formula & symmetry & case & measured & theory & cell volume per atom [Å³ per atom] \\
\hline
Si2CGe & P3m1 & +1.6% biaxial strain in the (0001) plane & - & PET-OMat-S (machine-learned potential) & 15.6 \\
ZnGeAs2 & R3m & - & ZnGeAs2 (I-42d): volume = 22.40 Å³/atom (diffraction) & PBEsol+D3(BJ) & 21.9 \\
orthorhombic Ca2MgS3 & Immm, orthorhombic & - & - & DFT (PBEsol) & 20.8 \\
hexagonal BrCl2Rb & P63/mmc, hexagonal & - & - & PBEsol+D4 & 42.5 \\
cubic Ag3Pt & Pm-3m, cubic & uniaxial [001] strain of +2% & - & MACE-MPA-0 (machine-learned potential) & 17.3 \\
monoclinic ordered Rb0.5K0.5TlAg2Te2 & C2/m, monoclinic & - & - & r2SCAN meta-GGA & 31.7 \\
monoclinic BIn3NP3 & Cm, monoclinic & - & - & HSE06 hybrid DFT & 19.3 \\
trigonal Ag2Cu3Ni & P-3m1, trigonal & - & - & EAM (force field) & 13.9 \\
1T-S2Ta & - & uniaxial [11-20] strain of +2.4% & unstrained S2Ta (Fmm2): volume = 35.06 Å³/atom (diffraction) & HSE06+D3(BJ) & 18.3 \\
orthorhombic ordered In0.6Al0.4P0.8Sb0.2 & Imm2, orthorhombic & uniaxial [100] strain of -0.8% & - & HSE06 hybrid DFT & 25.0 \\
GaAlPSb & P-4m2 & - & - & DFT (PBEsol) & 24.3 \\
tetragonal Cl5Cs2In & I4mm, tetragonal & - & - & DFT (PBEsol) & 35.2 \\